DFT results

1. PmTaO4 (P21/c): DFT-r2SCAN (remark: 4f moments left out) net magnetic moment μ 0.00 μ_B/atom
2. hexagonal BiCl₃ (P6₃/m): r2SCAN+rVV10 cell volume per atom 25.1 Å³/atom [expt.: BiCl3 (Pna21): volume 27.58 Å³/atom (diffraction)]
3. orthorhombic Pr₃Ga₅O₁₂ (Pmc2₁): DFT-r2SCAN cell volume per atom 11.3 Å³/atom
4. rhombohedral Li₃Pt₂F (R-3m), wavelength: 633, thickness: 10: r2SCAN+rVV10 a* (+ red, − green) 0.00, b* color value (+ yellow, − blue) 7, chroma √(a*² + b*²) 7, solar absorptivity of a planar surface 41 %, light transmittance τ_v for a 10-nm-thick layer 61 %, width of the spectral range with hyperbolic behavior 1.45 eV
5. monoclinic Li₂NH (P2₁/m): DFT-r2SCAN computed E_g^dir 3.18 eV
6. tetragonal Dy₂Hg₂Sn (P4/mbm): DFT-PBEsol ΔE_f -0.57 eV atom⁻¹
7. orthorhombic Ca₂CuO₃ (Immm): r2SCAN+rVV10 computed E_g 1.14 eV [expt.: band gap 1.7 eV (electron spectroscopy)]
8. rhombohedral Ba₃GeO (R-3c): DFT-r2SCAN mass per unit volume 5.37 g/cc, ΔE vs. competing phases -25 meV per atom, energy of cohesion 4.08 eV atom⁻¹
9. antifluorite Be2B (Fm-3m): linear response in PBEsol electron-phonon mass enhancement parameter λ 0.54
10. ThTeO5 (C2/c): DFT-r2SCAN effective mass of electrons 0.52 m₀
11. Na4LuO2F3 (R-3m), temperature: 300: Boltzmann equation in r2SCAN isotropic average of the lattice thermal conductivity tensor at 300 K (Boltzmann transport, r2SCAN meta-GGA) 7.10 W/(m·K)
12. rhombohedral PdCu₄Ga₂ (R-3m): DFT-PBEsol ΔE_f -0.21 eV atom⁻¹
13. L10 PtZn (P4/mmm): DFT-r2SCAN r2SCAN electron-phonon resistivity at 300 K in the lowest-resistivity direction 2.46 μΩ cm, ratio of the largest to the smallest principal resistivity calculated with r2SCAN 1.49, phonon contribution to the resistivity at 77 K (Ziman formula, r2SCAN meta-GGA) 0.60 μΩ cm, phonon-limited (1/ρ)(dρ/dT) at T = 300 K from r2SCAN 0.35 % per K, Drude relaxation time at 300 K (r2SCAN) 26.8 fs, r2SCAN plasma frequency 7.61 eV
14. orthorhombic CaTeO₄ (Pbcn): DFT-r2SCAN electron effective mass for density of states calculations 0.57 m₀, electron effective mass in the lightest direction 0.51 m₀, heaviest principal electron mass 0.77 m₀, energy separation to the next conduction band at the CBM 0.78 eV, hole DOS mass 6.03 m₀, hole effective mass in the lightest direction 2.58 m₀
15. hexagonal BaSnGe₃O₉ (P-6c2): DFT-r2SCAN net magnetic moment μ 0.00 μ_B/atom
16. monoclinic TlSbO₂ (C2/c): DFT-HSE06 computed E_g^dir 2.91 eV
17. L12 YPt₃ (Pm-3m): DFT-r2SCAN r2SCAN electron-phonon resistivity at 300 K in the lowest-resistivity direction 14.44 μΩ cm, ratio of the largest to the smallest principal resistivity calculated with r2SCAN 1, phonon contribution to the resistivity at 77 K (Ziman formula, r2SCAN meta-GGA) 2.85 μΩ cm, phonon-limited (1/ρ)(dρ/dT) at T = 300 K from r2SCAN 0.35 % per K, τ_Drude(300 K) 13.4 fs, r2SCAN plasma frequency 5.04 eV
18. cubic ZrPtGe (F-43m), temperature: 300: Boltzmann equation in PET-MAD (on a structure that the potential relaxed and DFT didn't) phonon mean free path at 50% cumulative lattice thermal conductivity at 300 K (BTE, machine-learning potential) 86.5 nm
19. tetragonal Sc₂Cu (I4/mmm): r2SCAN+rVV10 ΔE_f -0.14 eV atom⁻¹
20. NbON (Pca21): optB86b-vdW mass per unit volume 6.51 g/cc, ΔE vs. competing phases 45 meV per atom
21. rhombohedral FrBiF₆ (R-3): DFT-r2SCAN mass per unit volume 5.77 g/cc, ΔE vs. competing phases -131 meV per atom
22. B2 ScRu (Pm-3m): DFT-PBEsol Allen–Dynes logarithmic average frequency 18.4 meV, clean-limit London penetration depth 31 nm, clean-limit coherence length 1625 nm, electron–phonon coupling constant times mean square phonon energy 172 meV²
23. TaO2F (P4/mmm): DFT-HSE06 ε_∞ 3.84, lowest optical phonon frequency ω_opt(Γ) -144 cm⁻¹, frequency of the highest optical mode at the Γ point (LO–TO splitting included) 952 cm⁻¹
24. hexagonal CaBC (P-6m2): DFT-PBEsol ΔE_f -0.17 eV atom⁻¹